DFT results

compound; symmetry; system; lab value; functional; remark; result
hexagonal intermetallic YZrCu2In2; P-6m2; -; -; HSE06; -; enthalpy of formation -0.37 eV/atom
rhombohedral cadmium mercury zinc selenide CdHg2Zn2Se5; R3m; biaxial ε∥ = +1.2%, (0001) plane; -; PBEsol; without LO-TO splitting; top zone-centre optical mode 219 cm^-1
orthorhombic intermetallic MnFe2Ga3; Cmmm; -; -; PBEsol; -; "polycrystalline transverse sound velocity 2.870 km s⁻¹; θD from the mean sound velocity 411.4 K"
monoclinic intermetallic Ta2VFeCo2; C2/m; -; -; PBEsol; without LO-TO splitting; top zone-centre optical mode 344 cm^-1
hexagonal NbMoCN; P-6m2; -; -; r²SCAN; -; intrinsic resistivity at 300 K 72.4 μΩ-cm
rhombohedral yttrium gallium nitride YGaN2; R3m; -; -; r²SCAN; -; lowest q = 0 optical phonon frequency ν_opt (minus sign if imaginary) 13.53 cm^-1
ZrCu2In; Fm-3m; at 4 GPa; -; PET-OMAD-S (machine-learned potential); without LO-TO splitting; top zone-centre optical mode 204 cm^-1
B19 WIr; -; -; -; HSE06; -; lowest q = 0 optical phonon frequency ν_opt (minus sign if imaginary) 74.85 cm^-1
monoclinic calcium iron copper oxide Ca3FeCu2O6; C2/m; -; -; LDA; -; magnetic moment 0.28 μ_B/atom
trigonal lithium indium telluride LiInTe2; P-3m1; pressurized to 2 GPa; LiInTe2 (chalcopyrite, I-42d) at ambient pressure: band gap = 1.46 eV; revTPSS; -; computed smallest valence-to-conduction band gap at the same k-point 1.027 eV
tetragonal barium hafnium oxide Ba3Hf2O7; I4/mmm; biaxial ε∥ = -1.5%, (100) plane; -; evGW0@r2SCAN; -; computed smallest valence-to-conduction band gap at the same k-point 5.199 eV
monoclinic BaBi2S3O3; Cm; -; -; PBEsol; -; computed electronic band gap 0.24 eV
hexagonal Rh2Zn4GeSi; P-6m2; -; -; LDA; -; density of states N(E) averaged over approximately EF ± 0.2 eV 0.199 states/eV per atom
hexagonal tantalum niobium carbide TaNbC2; P-6m2; -; -; MACE-MPA-0 (machine-learned potential); -; mean atomic volume 13.1 A^3/atom
monoclinic PbZn2CdSe2Te2; Cm; -; -; B1WC; -; computed smallest valence-to-conduction band gap at the same k-point 2.140 eV
tetragonal RbMg4P2As; P4/mmm; -; -; AM05; -; mean atomic volume 25.0 A^3/atom
hexagonal intermetallic ZrPd2In; P63/mmc; -; ZrPd2In (Fm-3m): electron–phonon coupling constant = 0.55 (polycrystal, by McMillan's formula, inverted McMillan formula from Tc and the Debye temperature); PBEsol; -; "lowest q = 0 optical phonon frequency ν_opt (minus sign if imaginary) 58.56 cm^-1; phonon-induced electrical resistivity parallel to the basal plane at 300 K 21.04 μΩ-cm; phonon-limited resistivity along the c axis at 300 K 28.40 μΩ-cm; EPC constant λ 0.398; electron MFP at 300 K 5.500 nm"
rhombohedral niobium molybdenum carbide NbMo2C2; R-3m; -; -; HSE06; -; mean atomic volume 11.8 A^3/atom
PdAu2In4; R-3m; -; -; r²SCAN; -; enthalpy of formation -0.35 eV/atom
rhombohedral potassium magnesium cadmium antimonide KMg2Cd2Sb3; R-3m; -; -; PBEsol; -; "Voigt–Reuss–Hill shear modulus 17.91 GPa; Young's modulus (Voigt–Reuss–Hill average) 44.80 GPa; C11 69.78 GPa; C12 24.90 GPa; C13 12.98 GPa"
Ca2PtZn; Amm2; -; -; PBEsol; -; intrinsic resistivity at 300 K 15.8 μΩ-cm
tetragonal intermetallic YPd6Al; P4/mmm; -; -; PBEsol; -; "C33 208.3 GPa; C44 84.93 GPa; Poisson's ratio (Hill) 0.348; longitudinal sound speed in the polycrystalline material 4.852 km s⁻¹; polycrystalline transverse sound velocity 2.341 km s⁻¹; θD from the mean sound velocity 314.2 K"
trigonal CSn3; P3m1; -; -; HSE06; -; enthalpy of formation 0.60 eV/atom
monoclinic lithium yttrium lutetium arsenide Li6YLuAs4; C2/m; biaxial ε∥ = +1%, (100) plane; -; PET-OMat-S (machine-learned potential); -; lowest q = 0 optical phonon frequency ν_opt (minus sign if imaginary) 79.36 cm^-1